Crystal & Space group & System & measured & Method & Result \\
\hline
Pb3GeS4 & Pmn21, #31 & - & - & DFT (PBEsol) & theoretical lowest direct bandgap 0.665 eV \\
SnGeSSe & Pm & - & - & hybrid DFT (HSE06) & theoretical lowest direct bandgap 1.017 eV \\
RhC6N6H3 & P-31m, #162 & (0001) biaxial strain, ε = -2.4% & - & GLLB-SC & theoretical lowest direct bandgap 7.581 eV \\
SrLaBiZrO6 & R3, #146 & - & - & vdW-DF2 & theoretical lowest direct bandgap 3.404 eV \\
Si5GeP8 & Cc, #9 & - & - & DFT-LDA & theoretical lowest direct bandgap 0.472 eV \\
InWN3 & Pmc21 & +2% biaxial strain in the (001) plane & - & DFT-LDA & theoretical lowest direct bandgap 1.115 eV \\
β-trilithium tantalate & - & uniaxial strain ε = -2% along [100] & unstrained Li3TaO4 (C2/c): smallest direct gap 4.85 eV (diffuse reflectance) & hybrid DFT (HSE06) & theoretical lowest direct bandgap 6.308 eV; strain energy per atom 1.206 meV atom⁻¹; longitudinal stress in uniaxial tension (+) or compression (−) -1.895 GPa \\
Ga5Al3Se7S & P3m1 & at 2 GPa & - & DFT-LDA & theoretical lowest direct bandgap 0.794 eV \\
AgCd2InS4 & Cm, #8 & - & - & HSE12 & theoretical lowest direct bandgap 1.615 eV; median optical transition energy 7.032 eV \\
Ca2Al2SiGeO8F2 & C2, #5 & - & - & hybrid DFT (HSE06) & theoretical lowest direct bandgap 6.607 eV; G_VRH 74.94 GPa; Young's modulus E in the Hill approximation 188.3 GPa; Poisson's ratio (Hill) 0.256; polycrystalline longitudinal elastic wave velocity vl 7.824 km s⁻¹; polycrystalline shear wave velocity 4.481 km s⁻¹ \\
scandium sesquioxide & Pbcn, #60 & in the unit cell of In2O3 & unstrained Sc2O3 (Ia-3): band gap 6.0 eV (approximate) & PBE0 & theoretical lowest direct bandgap 6.060 eV \\
monoclinic Cu2SiS3 & Cc, #9 & (001) biaxial strain, ε = +3% & unstrained Cu2SiS3 (Cc): band gap 2.56 eV (powder) & HSE12 & theoretical lowest direct bandgap 2.864 eV; harmonic average of the effective mass of holes over crystal directions 0.973 mₑ \\
SrGe2I6 & C2/m, #12 & (001) biaxial strain, ε = +1% & - & GW (G₀W₀@r2SCAN) & theoretical lowest direct bandgap 3.517 eV \\
InN & P42/mnm & -1.5% biaxial strain in the (001) plane & unstrained InN (P63mc): band gap 0.7 eV (300 K, direct) & DFT (r2SCAN) & theoretical lowest direct bandgap 0.170 eV \\
Al2STe2 & Imm2, #44 & - & - & HSEsol & theoretical lowest direct bandgap 3.348 eV; harmonic average of the effective mass of holes over crystal directions 0.564 mₑ \\
xenon & P63/mmc, #194 & under an applied pressure of 2 GPa & Xe (fcc, Fm-3m) at ambient pressure: band gap 9.3 eV & TM & theoretical lowest direct bandgap 6.466 eV \\
Hg3Be2S5 & R3m, #160 & uniaxial strain ε = -3% along [0001] & - & hybrid DFT (HSE06) & theoretical lowest direct bandgap 1.273 eV \\
HgGaBr4 & P-1, #2 & - & - & GW (G₀W₀@r2SCAN) & theoretical lowest direct bandgap 4.389 eV \\
potassium cyanide & R3m, #160 & - & - & HSE12 & theoretical lowest direct bandgap 7.738 eV \\
BaLa2Nb2O9 & I4/mmm, #139 & - & - & PBE0 & theoretical lowest direct bandgap 3.916 eV \\
SrCaSe4 & P4/nbm, #125 & - & - & evGW0@PBEsol & theoretical lowest direct bandgap 2.569 eV; median optical transition energy 6.510 eV \\
C4H5N3O5 & P-1 & -3.6% biaxial strain in the (001) plane & - & HSE06+D3(BJ) & theoretical lowest direct bandgap 3.886 eV \\
C4H6O2S2 & P-1, #2 & - & - & rVV10 & theoretical lowest direct bandgap 2.301 eV \\
Mg4SSe3 & Pmm2 & - & - & DD-PBE0 & theoretical lowest direct bandgap 4.298 eV \\
HBr & I4mm & - & - & GW (G₀W₀@PBE) & theoretical lowest direct bandgap 7.070 eV \\
GeSiCSn & I212121 & -1% uniaxial strain along [010] & - & mBJ & theoretical lowest direct bandgap 1.234 eV \\
Ga2Al5Sb7 & R3m, #160 & (0001) biaxial strain, ε = -1% & - & DFT (r2SCAN) & theoretical lowest direct bandgap 1.051 eV \\
Li2CdSiS2Se2 & Cc, #9 & - & - & GLLB-SC & theoretical lowest direct bandgap 3.511 eV \\
C6H18B3Cl6N3Si3 & R3c, #161 & - & - & LAK & theoretical lowest direct bandgap 5.755 eV \\
PdPtOCl2 & C2/c, #15 & - & - & revTPSS & theoretical lowest direct bandgap 0.993 eV \\
Sn3As4 & P-43m, #215 & under an applied pressure of 3 GPa & - & B3PW91 & theoretical lowest direct bandgap 1.658 eV \\
CaTiBr6 & R-3 & - & - & LC-ωPBE & theoretical lowest direct bandgap 7.344 eV; median optical transition energy 12.61 eV \\